Computed values

compound  space group  system  functional  calculated min. direct gap [eV]  measured
LiF  Fm-3m  +1% uniaxial strain along [001]  GW (G0W0@PBE)  13.23  unstrained LiF (Fm-3m): band gap = 14.0 eV (approximate value)
ordered Sn$_{0.5}$Ge$_{0.5}$AlO$_3$  No. 146  +2.4% (0001) biaxial strain  PBE+D3(BJ)  1.632  -
LuScTa2O8  P2  -1.5% biaxial strain in the (001) plane  r2SCANh  5.624  -
γ-TeO2  P212121  +2.4% uniaxial strain along [100], other dimensions held  HSE06@PBE  4.377  unstrained TeO2 (alpha-TeO2 (paratellurite), P41212): smallest direct gap = 3.79 eV (powder, diffuse reflectance spectroscopy)